Computed values

Calculations on hexagonal boron nitride with LDA yield a calculated smallest direct gap of 3.432 eV. Experiment gives BN (hexagonal (layered), P63/mmc) a smallest direct gap of 6.42 eV (film, 300 K, photocurrent excitation spectroscopy). With Stillinger-Weber (force field), we obtain for Hg3S3Se2Zn2 (space group Cm, no. 8) a volume of 24.0 Å³/atom. With r2SCANh, we obtain for LiNaTe (space group P4/nmm, no. 129) a calculated smallest direct gap of 3.451 eV. With PET-OMat-S (machine-learned potential), we obtain for GeSnV2 (space group P3m1, no. 156) a lowest optical phonon at the zone centre (negative if imaginary) of 142.5 cm⁻¹. Calculations on Bi2GeS2Te2 (space group Cm, no. 8) with r²SCAN yield a mean electron mass of 0.17 m_e. Calculations on Sn4S5Se3 (space group P3m1) (-1% biaxial strain in the (0001) plane) with PBE+D3(BJ) yield a lattice constant a of 3.692 Å, a lattice constant c of 23.84 Å, a density of 5.145 g/cm³, a mean distance to the nearest neighbour of 2.624 Å, a shortest distance from S to its first shell of neighbours of 2.588 Å and a longest distance from S to its first shell of neighbours of 2.595 Å. Calculations on simple cubic bismuth (space group Pm-3m, no. 221) with rSCAN yield a volume of 34.8 Å³/atom. In experiments on Bi (R-3m), the volume is 34.99 Å³/atom (4 K, diffraction). With rev-vdW-DF2, we obtain for A15 GeV3 (space group Pm-3n, no. 223) a density of states within about 0.2 eV of the Fermi level of 1.489 states/eV per atom. With revTPSS, we obtain for Nb2O5 (niobia) (space group Pbam, no. 55) a hole mass (harmonic mean over directions) of 4.045 m_e. With PBEsol, we obtain for BaCaO6Ti2 (space group Pm, no. 6) (pressurized to 8 GPa) a volume of 11.6 Å³/atom. Calculations on wurtzite InSb (space group P63mc) with PBE yield a bulk modulus of 38 GPa. Experimentally, InSb (zincblende, F-43m) has a bulk modulus of 47 GPa. Calculations on InLiMg6O8 (space group P4/mmm, no. 123) with PET-OMat-S+D3(BJ) (machine-learned potential) yield a lowest optical phonon at the zone centre (negative if imaginary) of 134.7 cm⁻¹. With LDA, we obtain for Sn (tin) (space group Imma, no. 74) ((001)-plane biaxial strain: -3%) a calculated band gap of 0.00 eV. As measured, unstrained Sn (α) has a band gap of 0.0 eV (0 K, direct). Calculations on FeSi (iron monosilicide) (space group P63/mmc, no. 194) (starting prototype: NiAs) with SevenNet-l3i5 (machine-learned potential) yield a shear modulus (Hill average) of 82.22 GPa, a Young's modulus (Hill average) of 219.9 GPa and an energy relative to the P213 structure of 145.9 meV/atom. In experiments on FeSi (P213), the shear modulus is 116.5 GPa (ultrasonic interferometry with synchrotron X-rays) and the Young's modulus is 310 GPa. With PBE, we obtain for HgS3SeZn3 (space group P3m1, no. 156) a bulk modulus of 60 GPa. Calculations on a sheet of Sn2SSe with PBE0@PBE yield an electron affinity of 2.80 eV.